Calculated properties

GFN1-xTB (tight binding) gives In3Al5PAs7 [R3m, rhombohedral] a mean atomic volume of 23.3 Å3/atom.
DFT-PBEsol predicts that Mg2Pb3Se4Te [Imm2, orthorhombic] has a mean atomic volume of 34.6 Å3/atom.
PET-OMat-S (machine-learned potential) gives Y2Ru3Cu [R-3m, rhombohedral] a mean atomic volume of 17.5 Å3/atom.
PET-OMat-S (machine-learned potential) gives RuPt2NiAl4 [Cmmm] a mean atomic volume of 13.7 Å3/atom.
Experimentally, GaN (P63mc) has a volume of 11.52 Å³/atom (diffraction). Stillinger-Weber (force field) predicts that beta-GaN has a mean atomic volume of 11.5 Å3/atom.
vdW-DF3-opt2 predicts that Ta2MoSiC4 [P3m1, trigonal] has a mean atomic volume of 12.9 Å3/atom.
rev-vdW-DF2 gives TiVSn2S8 [P2/m, monoclinic] a mean atomic volume of 20.6 Å3/atom.
DFT-PBEsol gives Sc5PtAu4 [P4/mmm, tetragonal] a mean atomic volume of 18.6 Å3/atom.
hybrid DFT (HSE06) predicts that La3In4Ge2 [C2/m, monoclinic] has a mean atomic volume of 27.6 Å3/atom.
DFT (r2SCAN) predicts that PtBi2SnO6 [R3, rhombohedral] has a mean atomic volume of 14.1 Å3/atom.
DFT (r2SCAN) predicts that Ag4TeSeS6 [P1] has a mean atomic volume of 23.0 Å3/atom.
DFT (r2SCAN) predicts that Pt2IrNiSi4 [Pm, monoclinic] has a mean atomic volume of 14.1 Å3/atom.